crystal	symmetry	case	functional	result	experiment
NbAg3Se4	P-43m, no. 215	-	r²SCAN	calculated smallest direct gap 1.947 eV	-
Ti4PbO9	C2, no. 5	lattice parameters set to PbGe4O9 values	HSE	calculated smallest direct gap 4.288 eV	-
Ga7As6N	I-4m2, no. 119	-	HSE	calculated smallest direct gap 0.924 eV	-
TiZr3O8	P-43m, no. 215	(001) biaxial strain, ε = +0.8%	HSE	calculated smallest direct gap 5.131 eV	-
Mg2CaSb2	P-3m1, no. 164	-	WC	calculated smallest direct gap 1.390 eV	-
Zr2Cu4Se3S3	Cm, no. 8	(001) biaxial strain, ε = -3%	r2SCAN+SOC	calculated smallest direct gap 0.530 eV	-
ZrPtSSe3	P3m1	+2.25% biaxial strain in the (0001) plane, other dimensions held	SCAN+rVV10	calculated smallest direct gap 0.877 eV	-
Ge4F4I3Br	Cm, no. 8	-	HSE	calculated smallest direct gap 3.420 eV	-
AlGa7As7Sb	R3m, no. 160	-	r2SCAN+D3(BJ)	calculated smallest direct gap 0.214 eV	-
BiLuO4	C2/c, no. 15	lattice parameters set to ScBiO4 values	HSE	calculated smallest direct gap 2.525 eV	-
Pt2HfSe5Te	P3m1, no. 156	(0001) biaxial strain, ε = -1.6%	r2SCAN+D3(BJ)	calculated smallest direct gap 0.990 eV	-
ScRbS2	P63/mmc, no. 194	lattice parameters set to CsScS2 values	revTPSS	calculated smallest direct gap 2.490 eV	-
β-HgS	F-43m	-1% uniaxial strain along [001]	HSE	calculated smallest direct gap 0.389 eV; energy relative to the unstrained cell 0.420 meV/atom; uniaxial stress, positive in tension -0.454 GPa	HgS (F-43m): optical gap = 0.54 eV (film, absorption edge from transmission and reflection)
K2LiYI6	Fm-3m	-	WC	calculated smallest direct gap 2.818 eV	-
Al3PSb2	P3m1	-	OFR2	calculated smallest direct gap 0.534 eV	-
RbClF2	R-3m	-	HSE	calculated smallest direct gap 5.479 eV	-
HgAg2SiS4	I-42m, no. 121	-	HISS	calculated smallest direct gap 2.164 eV	-
CaRbAs	P4/nmm, no. 129	-	HSE	calculated smallest direct gap 2.193 eV	-
wurtzite SiGe	P63mc	at 3 GPa	DFT-LDA	calculated smallest direct gap 0.507 eV	-
SiS2	P3221	at 1.5 GPa	HISS	calculated smallest direct gap 4.118 eV	-
Be2Cd2S3Se	P3m1	-	evGW@r2SCAN	calculated smallest direct gap 2.552 eV	-
CdCa3O4	Pmmm, no. 47	-	HSE	calculated smallest direct gap 4.231 eV	-
scheelite WSrO4	I41/a, no. 88	-	optB86b-vdW	calculated smallest direct gap 4.513 eV	-
MgHg2Te3	Cmc21	-	r²SCAN	calculated smallest direct gap 0.720 eV	-
RuO4	C2/c	at 6 GPa	HSE06+D3	calculated smallest direct gap 3.622 eV	-
KNaCa2Br6	R3	-	HSE	calculated smallest direct gap 5.729 eV	-
Zn4Mg2Se3Te3	P3m1, no. 156	lattice parameters set to Cd2Zn4Se3Te3 values	r2SCAN+rVV10	calculated smallest direct gap 1.086 eV	-
Li6S2Se	I4/mmm	+0.75% biaxial strain in the (001) plane	HSE	calculated smallest direct gap 4.402 eV	-
LaH2Br	R-3m, no. 166	under 1.5 GPa pressure	HISS	calculated smallest direct gap 4.007 eV	-
YRbS2	P63/mmc, no. 194	(10-10) biaxial strain, ε = +1.5%	GGA-PBEsol	calculated smallest direct gap 2.816 eV	-
RuPSe	P21/c, no. 14	lattice parameters set to RuAsSe values	CAM-B3LYP	calculated smallest direct gap 3.957 eV	-
In4ZnCdO8	R3m, no. 160	-	HSE	calculated smallest direct gap 2.065 eV	-